layered perovskite K2SrTa2O7 by HLE17 => conduction-band effective mass 0.50 mₑ
Ir7Ni (Fm-3m), +3% strain applied along the [110] axis by r2SCAN meta-GGA => magnetization M 0.32 μ_B/atom
CrCo4Ga3 (P4/mmm), at 16 GPa by r2SCAN meta-GGA => magnetization M 0.49 μ_B/atom [experiment: CoCr0.25Ga0.75 (alloy) at ambient pressure: saturation moment per atom 0.35 μB (0 K, quenched, bulk magnetic measurements)]
MnFe3PtNi3 (Cm) by MACE-MPA-0 (machine-learned potential) (remark: not the ground state) => lowest optical phonon frequency at Γ (imaginary shown as negative) 92.85 cm^-1
VF4 (P2_1/c), ferromagnetic configuration by DFT-LDA => theoretical energy gap 0.16 eV
NiSi (Pmmn) by PET-OMat-S (machine-learned potential) => volume 11.6 Å^3/atom [experiment: NiSi (Pnma): volume 12.15 Å³/atom (diffraction)]
Cu2GeSeS2 (Cc) by PET-OMAD-S (machine-learned potential) => volume 18.9 Å^3/atom
Na4CdAs2 (R-3m), (0001) plane strained biaxially by +1.2% by HSE06 hybrid DFT => conduction-band effective mass 0.17 mₑ
Ru6Ag6CuNi3 (Fmm2) by DFT (PBEsol) => density of electronic states g(E) within roughly 0.4 eV on either side of the Fermi level 1.039 states/eV per atom
MnNi2In3 (P4/mmm), pressurized to 1.5 GPa by HSE06 hybrid DFT => magnetization M 0.00 μ_B/atom
Rb2CdGeTe4 (I-42m) by BEEF-vdW => theoretical direct gap E_g,dir 0.861 eV
MnIr3Pd (Imm2) by MACE-MPA-0 (machine-learned potential) (remark: not the ground state) => volume 14.2 Å^3/atom